{"formula": "Nb2CoAl3", "sg": "R-3m, #166", "xc": "r²SCAN", "bulk elastic modulus [GPa]": 173}
{"formula": "TiPd2", "sg": "I4/mmm", "case": "+3% uniaxial strain along [100], other dimensions held", "xc": "PBEsol", "N(E) within ~0.2 eV of E_F [states/eV per atom]": 0.691, "mean Fermi speed [10⁵ m/s]": 3.267, "strain energy E_s [meV/atom]": 6.098, "uniaxial stress σ (positive in tension) [GPa]": 4.889}
{"formula": "β-GaSe", "sg": "P63/mmc", "case": "-1% uniaxial strain along [11-20]", "xc": "r²SCAN-L", "computed minimum direct band gap [eV]": 1.460, "experimental value": "unstrained GaSe (P63/mmc): smallest direct gap = 1.97 eV (powder, diffuse reflectance)"}
{"formula": "H4MnO2Cl2", "sg": "C2/m, #12", "case": "+3% [001] uniaxial strain", "xc": "r²SCAN", "remark": "not the ground state", "largest local spin magnetic moment μ_spin [μB]": 4.559, "strain energy E_s [meV/atom]": 1.034, "uniaxial stress σ (positive in tension) [GPa]": 1.043}